- ScTiAg (space group P4/nmm): PBEsol (remark: without LO-TO splitting) highest phonon wavenumber at q = 0 (without LO–TO splitting) 297 cm^-1
- RbLi2O3 (space group Imm2): PBEsol orientationally averaged effective hole mass (harmonic average) 2.710 mₑ, largest normal-mode wavenumber at the simulation cell's Brillouin-zone center 937.7 cm^-1
- m-HfO2, biaxially strained by -1% in the (010) plane: PBEsol (remark: without LO-TO splitting) highest phonon wavenumber at q = 0 (without LO–TO splitting) 767 cm^-1; vs experiment: unstrained HfO2 (monoclinic, P21/c): highest zone-centre phonon = 774 cm⁻¹ (highest Raman-active mode, Raman spectroscopy)
- double perovskite Ba2MgTeO6: PET-OMat-S (machine-learned potential) (remark: without LO-TO splitting) highest phonon wavenumber at q = 0 (without LO–TO splitting) 677 cm^-1; vs experiment: highest zone-centre phonon = 724 cm⁻¹ (powder, Raman)
- Sc3Pt2Zn (space group P4/mmm): LDA mean atomic volume 17.0 Å³/atom
- β-Al2TiO5 (space group Cmcm): B3LYP computed Eg 5.01 eV
- ordered GaP0.25As0.5Sb0.25 (space group I-4): r2SCAN computed minimum direct energy gap 0.832 eV
- GeC (space group P-6m2): HSEsol computed minimum direct energy gap 2.299 eV
- V3Nb3Pt2 (space group Pmm2): PBEsol density of states within about 0.2 eV of the Fermi energy 1.412 states/eV per atom, polycrystalline shear modulus in the Voigt-Reuss-Hill approximation 91.86 GPa, Young's modulus (Voigt–Reuss–Hill average) 242.8 GPa, Voigt-Reuss-Hill Poisson ratio ν_VRH 0.322, isotropic aggregate VP 5.594 km/s, polycrystalline transverse sound velocity 2.868 km/s
- LiMn3S4F2 (space group P-3m1), +1% uniaxial strain along [11-20]: HSE06 magnetic moment per atom 1.20 μB/atom
- KInF2Cl2 (space group P4/mmm): RS-DDH computed Eg 6.60 eV
- NiPdAgIn (space group Pmmm): PBEsol formation energy from the elements -0.19 eV per atom
- Pd2Al3Sn (space group Pn-3m): SCAN+rVV10 density of states within about 0.4 eV of the Fermi energy 0.335 states/eV per atom
- WPt (space group Pmma): r²SCAN+SOC formation energy from the elements -0.22 eV per atom
- Ag2AlBS4 (space group I-4): GW (G0W0 from r²SCAN) computed Eg 3.25 eV
- SrYAl4 (space group I-4m2): HSE06 minimum optical phonon frequency ω_min at the Γ point (imaginary modes negative) 94.57 cm^-1
- MgScCuZn (space group F-43m): SevenNet-l3i5 (machine-learned potential) formation energy from the elements -0.27 eV per atom
- NaSbTe2 (space group R3m): r2SCAN unit-cell parameter a 4.369 angstrom, unit cell dimension c 23.45 angstrom, mass per unit volume 5.138 g/cc, mean nearest-neighbour (NN) spacing 3.135 angstrom; vs experiment: NaSbTe2 (cubic, Fm-3m): density = 5.24 g/cm³ (calculated from lattice parameters; quenched, metastable)
- tetragonal AgGaS2: PBEsol (remark: without LO-TO splitting) highest phonon wavenumber at q = 0 (without LO–TO splitting) 361 cm^-1; vs experiment: highest zone-centre phonon = 368 cm⁻¹ (a transverse E mode)
- ordered Sc0.25Ga0.5Al0.25N (space group P2/m): LDA (remark: doubtful) orientationally averaged effective hole mass (harmonic average) 0.599 mₑ
- SrCuSb (space group P6_3/mmc): r2SCAN mean atomic volume 26.1 Å³/atom
- ordered Cd0.6Zn0.4S0.8Se0.2 (space group R3m), -1.5% [11-20] uniaxial strain: r2SCAN computed Eg 1.16 eV
- Ca2AlNbO6 (space group I4/m): HSE06 computed minimum direct energy gap 4.989 eV
- CsAlTe2 (space group C2/c): r2SCAN mean atomic volume 42.1 Å³/atom
- PtPd2Ga (space group P4/mmm): PBEsol minimum optical phonon frequency ω_min at the Γ point (imaginary modes negative) 105.0 cm^-1
- Fr2KLaI6 (space group Fm-3m): r²SCAN+D3(BJ) mean atomic volume 53.1 Å³/atom
- MgSnGe2O6 (space group R3): vdW-DF3-opt2 conduction-band effective mass 0.31 mₑ
- monoclinic As2Se3 (space group P2_1/c): rVV10 (remark: without LO-TO splitting) highest phonon wavenumber at q = 0 (without LO–TO splitting) 256 cm^-1
- BaAu2Ga2 (space group I4/mmm): HSE12s density of states within about 0.2 eV of the Fermi energy 0.477 states/eV per atom
- RbMgP (space group P4/nmm): r2SCAN computed minimum direct energy gap 2.151 eV
- CaZnPH (space group R-3m): SOGGA11 mean atomic volume 17.5 Å³/atom
- Zr2PtCuAl4 (space group Amm2): HSE06 density of states within about 0.2 eV of the Fermi energy 0.359 states/eV per atom